At the DFT-LDA level, monoclinic Rb2CaCd2O4 [C2/m] (remark: without LO-TO splitting) shows a top zone-centre optical mode of 524 1/cm. At the optPBE-vdW level, Hg2Zn2TeS3 [Cm] (remark: without LO-TO splitting) shows a top zone-centre optical mode of 281 1/cm. At the PET-MAD-S 1.6 (machine-learned potential) level, tetragonal LuGeS [P4/nmm] shows an elastic constant C44 of 48.41 GPa, an isotropic Poisson ratio (VRH) of 0.215, a speed of sound (longitudinal, polycrystalline) of 4.664 km s⁻¹, a S-wave velocity of the polycrystalline material of 2.809 km s⁻¹ and an elastic-constant Debye temperature T_D of 343.2 K. At the DFT-LDA level, trigonal InGa3Al2P6 [P3m1] shows an E_f of -0.42 eV per atom. According to rVV10, trigonal ZrTiSnSe6 [P3m1] (+1.5% uniaxial strain along [0001], other dimensions held) has a ΔE vs. the undeformed cell of 0.604 meV per atom and a tension-positive uniaxial stress of 0.522 GPa. According to rSCAN, 1T-HfTe2 [P-3m1] has a DOS near E_F (about ±0.2 eV) of 0.165 states/eV per atom and a Fermi velocity averaged over the Fermi surface of 3.668 10⁵ m/s. According to GGA-PBEsol, layered LiNbO2 (remark: without LO-TO splitting) has a top zone-centre optical mode of 704 1/cm. At the PBEsol+DMFT level, orthorhombic RuCoAl [Cmcm] shows a largest local d moment surviving at long times in the paramagnet of 1.131 Bohr magnetons, a largest instantaneous d-shell magnetic moment of 1.718 Bohr magnetons and a m*/m_band of 2.552. According to PET-OMat-S (machine-learned potential), cubic NaLi2As [Fm-3m] has an E_f of -0.60 eV per atom. At the HSE level, L12 TaRh3 (-2.4% uniaxial strain along [001]) shows a computed band gap E_g of 0.00 eV. According to DFT-LDA, cubic TiCoCuSn [F-43m] has an E_f of -0.34 eV per atom. At the MACE-MPA-0 (machine-learned potential) level, tetragonal Mg2WRh3 [P4/mmm] shows an elastic constant C44 of 91.39 GPa, an isotropic Poisson ratio (VRH) of 0.271, a speed of sound (longitudinal, polycrystalline) of 4.965 km s⁻¹, a S-wave velocity of the polycrystalline material of 2.782 km s⁻¹ and an elastic-constant Debye temperature T_D of 371.7 K. At the MACE-MPA-0 (machine-learned potential) level, tetragonal Y3IrZn2 [P4/mmm] (remark: without LO-TO splitting) shows a top zone-centre optical mode of 165 1/cm. According to GGA-PBEsol, monoclinic LuAgS2 [C2] has an electron effective mass m* of 0.45 m₀. At the r²SCAN level, tetragonal ZrVGa [P4/nmm] (remark: without LO-TO splitting) shows a top zone-centre optical mode of 270 1/cm. At the rVV10 level, orthorhombic HgBr2 [Cmc21] shows a frequency of the highest optical mode at Γ in the computed cell of 212.7 1/cm. According to SG4, PbSi7C2Ge6 [Imm2] has an E_f of 0.36 eV per atom. At the GGA-PBEsol level, MgAgAs-type TiPtGe (+1% uniaxial strain along [111]) shows a ΔE vs. the undeformed cell of 1.037 meV per atom and a tension-positive uniaxial stress of 2.166 GPa. When BaCl2 (monoclinic) is measured, the refractive index is 1.736 (at 589 nm). According to HSE06+BSE, fluorite-type BaCl2 has a refractive index at λ = 589 nm from the Bethe–Salpeter equation of 1.864. According to GGA-PBEsol, tetragonal ordered AlAs0.8Sb0.2 [I-4] (+1.6% uniaxial strain along [001]) has a ΔE vs. the undeformed cell of 1.287 meV per atom and a tension-positive uniaxial stress of 1.111 GPa. When CaAu2Si2 (I4/mmm) is measured, the volume is 18.70 Å³/atom (diffraction). At the PET-MAD-S 1.6 (machine-learned potential) level, tetragonal CaAu2Si2 [I4/mmm] shows a volume per atom of 19.0 Å^3/atom. At the r²SCAN level, trigonal Y3CuZn2 [P-3m1] (on the lattice of Y3AuZn2) shows an intrinsic resistivity at 300 K of 65.4 μΩ-cm. According to GGA-PBEsol, rhombohedral SrAg2Cu [R3m] has an elastic-constant Debye temperature T_D of 203.6 K. At the r²SCAN level, PdAu2Zn2 [R-3m] (at 1.5 GPa) shows a computed band gap E_g of 0.00 eV.